{"formula": "NaCrS2", "sg": "P-3m1", "experiment": "NaCrS2 (O3-type layered, rhombohedral, R-3m): ordered moment = 3 μB (for Cr, quoted experimental value)", "xc": "DFT (LDA)", "max. atomic spin moment m_s [μ_B]": 2.662, "magnetocrystalline anisotropy energy (positive for an easy axis) [meV/atom]": -0.002, "MAE density (easy axis if positive) [MJ/m³]": -0.020, "orbital moment m_orb of the most strongly magnetic element [μ_B]": -0.026}
{"formula": "GdRbTe2", "sg": "R-3m", "case": "lattice parameters set to RbCeTe2 values", "xc": "DFT-PBEsol", "max. atomic spin moment m_s [μ_B]": 6.765}
{"formula": "AlCuF6", "sg": "P3", "xc": "DFT-HSE06", "remark": "doubtful", "max. atomic spin moment m_s [μ_B]": 1.277}
{"formula": "HfCo2NiO6", "sg": "R3", "case": "(0001) plane strained biaxially by +0.8%", "xc": "DFT-r2SCAN", "max. atomic spin moment m_s [μ_B]": 2.782, "strain-induced change in total energy [meV/atom]": 1.404, "average in-plane stress (tensile positive) [GPa]": 2.781}
{"formula": "C16H24I4CuN2", "sg": "C2", "xc": "DFT-r2SCAN", "max. atomic spin moment m_s [μ_B]": 0.375}
{"formula": "VW3S7Te", "sg": "P3m1", "case": "ferromagnetic", "xc": "HSE06+D3(BJ)", "max. atomic spin moment m_s [μ_B]": 1.121}
{"formula": "IrRuO3", "sg": "Pm-3m", "xc": "DFT-r2SCAN", "remark": "doubtful: two programs disagree under PBEsol", "max. atomic spin moment m_s [μ_B]": 2.532}
{"formula": "Rh2FeS4", "sg": "P-1", "case": "ε_[001] = +1%, uniaxial", "xc": "DFT-r2SCAN", "max. atomic spin moment m_s [μ_B]": 3.308, "strain-induced change in total energy [meV/atom]": 0.694, "uniaxial stress (tension positive) [GPa]": 1.361}
{"formula": "FeRbO6I", "sg": "P312", "case": "at a pressure of 5 GPa", "xc": "r²SCAN+SOC", "max. atomic spin moment m_s [μ_B]": 1.786, "magnitude of the largest atomic orbital magnetic moment [μ_B]": 0.007}
{"formula": "RuLa2LiO6", "sg": "C2/m", "experiment": "RuLa2LiO6 (P21/c): ordered moment = 2.2 μB (for Ru, give or take 0.2, by neutron diffraction)", "xc": "DFT-PBEsol", "max. atomic spin moment m_s [μ_B]": 1.878}
{"formula": "Mo2Y2O7 pyrochlore", "case": "at a pressure of 15 GPa", "xc": "DFT-HSE06", "max. atomic spin moment m_s [μ_B]": 1.779}
{"formula": "FeKO6Cl", "sg": "P312", "case": "at a pressure of 5 GPa", "xc": "vdW-DF-C09", "max. atomic spin moment m_s [μ_B]": 1.566}